Within DFT-r2SCAN, MoAl12 (space group Im-3, no. 204) is found to have a net magnetic moment μ of 0.0 μ_B/atom.
Within DFT-r2SCAN, Mg4Ag5Cd (space group P4/mmm) is found to have a cell volume per atom of 18 Å³/atom.
Within DFT-r2SCAN, Ca3Zn2Si4 (space group P-62m) is found to have a net magnetic moment μ of 0.0 μ_B/atom.
YFeCo2Ni2 (space group Cmmm, no. 65) was studied in DFT-r2SCAN, where its enthalpy of formation equals -0.2 eV/atom.
Within DFT-r2SCAN, CaEu(CO3)2 (space group P21/m) (remark: the magnetic order is undecided) is found to have a net magnetic moment μ of 0.7 μ_B/atom.
Within DFT-PBE, UIr2As2 (space group P4/nmm, no. 129) is found to have a calculated density of 14.15 g cm⁻³, a decomposition energy (negative if stable) of 198 meV/atom, a cohesive energy E_c of 5.78 eV/atom and an electronic density of states at the Fermi level N(E_F) of 1.44 per eV per atom.
Within DFT-PBE, NbRu3B (space group Pm-3m) is found to have a net magnetic moment μ of 0.0 μ_B/atom.
Within DFT-r2SCAN, Ca3Mn4N7 (space group P1, no. 1) is found to have a cell volume per atom of 11 Å³/atom.
GdAu (space group Cmcm) was studied in DFT-r2SCAN, where its modulus of elasticity equals 66 GPa.
Within DFT-r2SCAN, Li2NiSi3 (space group R-3m, no. 166) is found to have a net magnetic moment μ of 0.0 μ_B/atom.
Within DFT-r2SCAN, Na2TiCl4 (space group Pbam, no. 55) is found to have a cell volume per atom of 23 Å³/atom. Experiment gives Na2TiCl4 (Pbam) a volume of 22.92 Å³/atom (diffraction).
Within DFT-r2SCAN, Cs8Mn2S9 (space group P1, no. 1) is found to have a calculated density of 3.66 g cm⁻³, a decomposition energy (negative if stable) of 52 meV/atom and a cohesive energy E_c of 3.18 eV/atom.
Fr2MgI4 (space group I4/mmm) was studied in r2SCAN+rVV10, where its calculated density equals 5.02 g cm⁻³ and its decomposition energy (negative if stable) equals 31 meV/atom.
Within DD-r2SCANH with spin-orbit coupling, CaZn2N2 (space group P-3m1, no. 164) is found to have an offset of the lowest direct gap above the band gap computed with DD-r²SCANH of 0.00 eV.
Within DFT-HSE06, Tl2FeVS4 (space group P4_222, no. 93) is found to have a maximum magnetic moment on an individual atom of 3.45 μ_B, a saturation magnetization of 0.00 T and a ferromagnetic stabilization energy relative to the lowest competing magnetic order of -2 meV per magnetic atom.
C3H4O2Se (space group P2_1, no. 4) was studied in r2SCAN+D4, where its computed smallest direct gap equals 2.65 eV.
Cu(OH)F (copper hydroxide fluoride) (space group Pna2_1, no. 33) was studied in DFT-r2SCAN, where its maximum magnetic moment on an individual atom equals 0.68 μ_B, its saturation magnetization equals 0.00 T and its ferromagnetic stabilization energy relative to the lowest competing magnetic order equals -15 meV per magnetic atom.
Within DFT-PBE, W3B (space group Pnma) is found to have a cell volume per atom of 14 Å³/atom.
Cs3NbSn5 (space group Cmcm, no. 63) was studied in DFT-r2SCAN, where its calculated density equals 4.83 g cm⁻³, its decomposition energy (negative if stable) equals 114 meV/atom, its cohesive energy E_c equals 2.97 eV/atom and its electronic density of states at the Fermi level N(E_F) equals 0.34 per eV per atom.
MgNi3 (space group Pm-3m) was studied in DFT-r2SCAN, where its computed E_g equals 0.0 eV.
Eu2MgH2O2 (space group I4/mmm, no. 139) was studied in r2SCAN+U, with Eu²⁺ and U = 5 eV, where its lowest empty 4f level in r2SCAN+U equals 11.6 eV and its top of the occupied 4f states (r2SCAN+U) equals 1.2 eV.
Ag2CuF4 (space group P2_1/c, no. 14) was studied in DFT-PBE, where its enthalpy of formation equals -1.2 eV/atom.
Within DFT-HSE06, LiTiPtGa (space group F-43m, no. 216) is found to have a computed smallest direct gap of 2.20 eV.
PbBrF (space group P4/nmm) was studied in DFT-r2SCAN, where its cell volume per atom equals 23 Å³/atom. In the lab, it shows a volume of 22.10 Å³/atom (diffraction).